DSH gives orthorhombic Mg3V2O8 (Cmce) a calculated minimum direct band gap of 6.821 eV. When it is measured, the optical gap is 3.85 eV (fundamental absorption boundary, optical absorption).
sX-LDA predicts that trigonal Be3Hg2ZnS6 (P3m1) ((0001) biaxial strain, ε∥ = -3.6%, ε⊥ = 0) has a calculated minimum direct band gap of 0.615 eV, an E_strained − E_unstrained of 26.94 meV/atom and a direction-averaged in-plane stress σip (positive for tension) of -6.807 GPa.
LDA predicts that rhombohedral CsBiSeTe (R3m) has a calculated minimum direct band gap of 1.293 eV.
revM06 gives orthorhombic TiS2 (Pbca) a calculated minimum direct band gap of 2.749 eV.
HSE06 predicts that orthorhombic Hg2CdTe3 (Imm2) (using the Hg2ZnTe3 cell parameters) has a calculated minimum direct band gap of 0.629 eV.
HSE06 gives orthorhombic ordered Ga0.4Al0.6As0.6Sb0.4 (Imm2) (+1.5% (001) biaxial strain) a calculated minimum direct band gap of 1.381 eV, an E_strained − E_unstrained of 3.676 meV/atom and a direction-averaged in-plane stress σip (positive for tension) of 1.523 GPa.
HSE06 gives RuIn3 (P42/mnm) (+2% biaxial strain in the (110) plane) a calculated minimum direct band gap of 0.916 eV, an E_strained − E_unstrained of 9.884 meV/atom and a direction-averaged in-plane stress σip (positive for tension) of 3.451 GPa.
r²SCAN gives cubic Ga4P3Bi (P-43m) a calculated minimum direct band gap of 0.306 eV.
r²SCAN gives AgAuAl2O4 (P-6m2) (at 2.5 GPa) a calculated minimum direct band gap of 2.186 eV.
HSE06 predicts that monoclinic Cs2OsO2F4 (C2/m) (-2.4% axial strain in the [001] direction) has a calculated minimum direct band gap of 3.176 eV.
HSE06 gives β-Si3N4 (P63/m) (-2% uniaxial strain along [0001]) a calculated minimum direct band gap of 6.308 eV. In experiments on unstrained Si3N4 (cubic spinel, Fd-3m), the band gap is 4.8 eV (powder, soft X-ray absorption and emission spectroscopy).
optB86b-vdW gives chalcopyrite BeSiN2 (+1.5% (100) biaxial strain) a calculated minimum direct band gap of 3.655 eV.
WC predicts that tetragonal Ca2OTe (P4/nmm) has a calculated minimum direct band gap of 1.830 eV.
evGW0@PBEsol gives trigonal CaSiSeO6 (P312) a calculated minimum direct band gap of 6.559 eV.
B3PW91 predicts that tetragonal BaBiO2I (I4mm) has a calculated minimum direct band gap of 3.466 eV.
PBE0+SOC predicts that rhombohedral Ga7P5As2 (R3m) has a calculated minimum direct band gap of 2.500 eV.